DFT results

## hexagonal close-packed titanium, ε = +2.25% along [0001], all other strain components zero
PBEsol results
lowest q = 0 optical phonon frequency ν_opt (minus sign if imaginary): 125.6 cm-1

## tetragonal KNi₂Se₂ (space group No. 139), (001) in-plane biaxial strain of +1%
PBEsol results
cell length a: 3.911 Å
c-axis length: 12.62 Å
crystal density: 5.409 g cm⁻³
mean NN distance: 2.544 Å
shortest Ni–X distance (X in the first shell): 2.347 Å
longest Ni–X distance (X = first-shell neighbor): 2.347 Å
lab value: unstrained KNi2Se2 (tetragonal ThCr2Si2-type, I4/mmm): a = 3.91, c = 13.414 Å (powder, diffraction)

## cubic Mo₄GaTe₈ (space group No. 216), +2% (001) biaxial strain, out-of-plane dimension fixed
PET-OMat-S (machine-learned potential) results
total energy per atom referenced to zero strain: 8.659 meV atom⁻¹
⟨σ_∥⟩ (tension positive): 2.561 GPa

## WS2, sheet
PBEsol results
cell length a: 3.146 Å
mean NN distance: 2.399 Å
distance between the outermost atomic planes: 3.136 Å
shortest W–X distance (X in the first shell): 2.399 Å
longest W–X distance (X = first-shell neighbor): 2.399 Å

## monoclinic lanthanum scandate (space group No. 12)
PBE results
atomic volume: 14.4 Å³/atom
lab value: LaScO3 (Pnma): volume = 13.31 Å³/atom (diffraction)

## NbMoAl4 (space group F222)
revTPSS results
electronic DOS in a window of about ±0.2 eV centered on the Fermi energy: 0.825 states/eV per atom

## tetragonal NbPdGe (space group No. 129)
r2SCAN results
enthalpy of formation: -0.28 eV per atom

## Pb4SeS3 (space group Pm-3m)
PBE results
remark: without LO-TO splitting
top zone-centre optical mode: 103 cm-1

## PbSnSSe (space group Amm2), -0.8% uniaxial strain along [100]
rev-vdW-DF2 results
atomic volume: 26.5 Å³/atom

## CuTaO3 (space group R-3c)
vdW-DF-C09 results
m_e*: 0.56 m_e

## rhombohedral Ge₉Sn (space group No. 160)
LDA results
remark: doubtful
electronic DOS in a window of about ±0.2 eV centered on the Fermi energy: 0.046 states/eV per atom

## monoclinic zirconium titanate (space group No. 13), (001) in-plane biaxial strain of +2.4%
PBEsol results
atomic volume: 13.0 Å³/atom

## tetragonal AuCuSb (space group No. 129)
PBEsol results
atomic volume: 18.4 Å³/atom

## trigonal AlBN₂ (space group No. 156)
HSEsol results
computed band-gap energy: 5.34 eV

## monoclinic yttrium oxide (space group No. 11)
MACE-MPA-0 (machine-learned potential) results
bulk modulus K: 139 GPa
lab value: Y2O3 (Ia-3): bulk modulus = 145 GPa

## cubic Hf₄C₃N (space group No. 221), (001) in-plane biaxial strain of +2.4%
PBE results
crystal density: 12.39 g cm⁻³
mean NN distance: 2.289 Å
shortest Hf–X distance (X in the first shell): 2.289 Å
longest Hf–X distance (X = first-shell neighbor): 2.365 Å
(001) out-of-plane strain: -0.892 %

## BaMnPAs (space group I4/mmm)
TPSS results
total magnetic moment per atom: 0.00 μB/atom

## trigonal Zn₄SeTe₃ (space group No. 156)
PET-OMAD-S (machine-learned potential) results
remark: without LO-TO splitting
top zone-centre optical mode: 218 cm-1

## rhombohedral VAlO₃ (space group No. 161), FM ordering
PBEsol results
remark: doubtful
electronic DOS in a window of about ±0.4 eV centered on the Fermi energy: 0.557 states/eV per atom
spin polarization ratio near the Fermi energy: 99.99 %

## hexagonal AlB₅N₆ (space group No. 189)
HSE03 results
computed minimum direct band gap: 4.857 eV

## tetragonal Sc₂Al₂As₃N (space group No. 139)
PBEsol+SOC results
electronic DOS in a window of about ±0.2 eV centered on the Fermi energy: 0.167 states/eV per atom

## Cd4SbB3O10 (space group Cm), -3% biaxial strain in the (010) plane, other dimensions held
LDA results
harmonic mean of the directional hole effective masses: 2.372 m_e

## trigonal SnPI (space group No. 156)
LDA results
electronic DOS in a window of about ±0.2 eV centered on the Fermi energy: 0.234 states/eV per atom
Fermi velocity averaged over the Fermi surface: 4.414 10⁵ m/s

## Li₄OI₂, nanosheet, +1.5% in-plane biaxial strain
HSE06 results
computed minimum direct band gap: 5.588 eV

## CoC2N2S2, sheet, +3% biaxial strain in its plane
rSCAN results
work function: 4.97 eV

## monoclinic Pd₄SiGe₃ (space group No. 6)
SevenNet-l3i5 (machine-learned potential) results
atomic volume: 16.3 Å³/atom

## trigonal Ga₆PAs₂Sb₃ (space group No. 156)
PET-OMat-S (machine-learned potential) results
lowest q = 0 optical phonon frequency ν_opt (minus sign if imaginary): 31.59 cm-1

## ZrRuPtSi2 (space group I-4m2), on the lattice of ZrRuNiSi2
PBE results
c-axis resistivity scaling figure of merit (ρ_0λ): 8.003 10⁻¹⁶ Ω m²

## Cs2S (space group P42/mnm)
r2SCAN+D3(BJ) results
m_e*: 0.44 m_e

## trigonal InB₃N₄ (space group No. 156)
PET-MAD-S 1.6 (machine-learned potential) results
elastic stiffness constant C44: 120.8 GPa
Voigt-Reuss-Hill Poisson ratio ν_VRH: 0.263
polycrystalline longitudinal elastic wave velocity v_l: 9.076 km s⁻¹
aggregate shear-wave velocity V_S: 5.149 km s⁻¹
Debye temperature from elastic constants: 853.9 K

## orthorhombic MgZn₂O₃ (space group No. 36), (001) in-plane biaxial strain of +3%
PBE+D3(BJ) results
m_e*: 0.23 m_e

## TaNbC2 (space group P4/mmm)
RPBE results
atomic volume: 11.4 Å³/atom